crystal, space group, case, theory, remark, result, experiment
zincblende CdO, -, -, WC, -, arithmetic mean of the Voigt and Reuss shear moduli 16.21 GPa; E_VRH 46.40 GPa; stiffness matrix element C11 121.4 GPa; stiffness matrix element C12 107.9 GPa; stiffness matrix element C44 28.83 GPa; polycrystalline Poisson's ratio ν (Hill average) 0.431, -
PtNiSi2, Pmc21, "(010) surface, 11.5 Å film", LDA, -, avg. NN distance rNN 2.291 Å; extent of the slab's atomic coordinates along the surface normal 10.15 Å; shortest interatomic distance 2.239 Å, -
GeSi2N4, Pm, -, GFN1-xTB (tight binding), -, theoretical band gap 3.96 eV, -
ZrWC, "P3m1, #156", -, PBE, -, "near-Fermi-level density of states (DOS, window half-width ≈ 0.2 eV) 0.516 states/eV per atom; average band velocity magnitude at EF 2.052 10⁵ m/s; arithmetic mean of the Voigt and Reuss shear moduli 81.62 GPa; E_VRH 217.8 GPa; stiffness matrix element C11 379.4 GPa; stiffness matrix element C12 145.2 GPa", -
CrWB2, "Amm2, #38", "(010) facet, film thickness 9.1 Å", SevenNet-l3i5 (machine-learned potential), -, surface formation energy 3.45 J/m2, -
HfSiC2, "Cm, #8", "Sc(Hf) (site 4 of 5), 10% Sc doping", PBE, -, cell length a 27.28 Å; unit cell dimension b 3.337 Å; length of lattice vector c 5.838 Å; average nearest-neighbor distance at the 4-coordinate dopant site 2.157 Å; relative change in mean atomic volume -0.195 %, -
WC-type NbN, P-6m2, "(11-20) surface, 5.9 Å film", PBEsol, -, "near-Fermi-level density of states (DOS, window half-width ≈ 0.2 eV) 0.620 states/eV per atom", -
MgAl2Se4, Fd-3m, -, SevenNet-l3i5 (machine-learned potential), -, formation energy per atom -0.95 eV/atom, -
fcc Pd, -, "(111) facet, film thickness 13.7 Å", MS2, -, vacuum work function 5.27 eV, "work function 5.68 eV (single crystal, (111) face, photoelectron threshold yield in ultrahigh vacuum)"
ordered Sn0.25Si0.75, "C2/m, #12", -, r²SCAN, -, "near-Fermi-level density of states (DOS, window half-width ≈ 0.4 eV) 0.160 states/eV per atom", -
NbZr2TiSi4, "Pm, #6", -, LDA, doubtful: it includes the strain energy of another functional's geometry, formation energy per atom -0.85 eV/atom, -
3R-MoSe2, -, "two-dimensional crystal, 5 layers thick", PBE+D3(BJ), -, energy of cleavage 0.58 J/m2, -
ordered Ge0.875Si0.125, "R3m, #160", "neutral V(Ge) (site 3 of 7), supercell size: 32 atoms", PBEsol, -, theoretical energy of the lowest unoccupied state relative to the highest occupied state 0.000 eV, -
ZnAlInSe4, "I-4, #82", -, PBE, -, CBM effective mass 0.15 mₑ, -
beta-Si3N4, P63/m, "neutral N interstitial, 28-atom cell", PBE, -, net spin magnetization integrated over the cell 1 μ_B; largest single-site spin moment (m_max) 0.486 μ_B, -
WMoSi2, P-3m1, "(10-10) surface, 10.7 Å film", PW91, -, "near-Fermi-level density of states (DOS, window half-width ≈ 0.2 eV) 0.575 states/eV per atom", -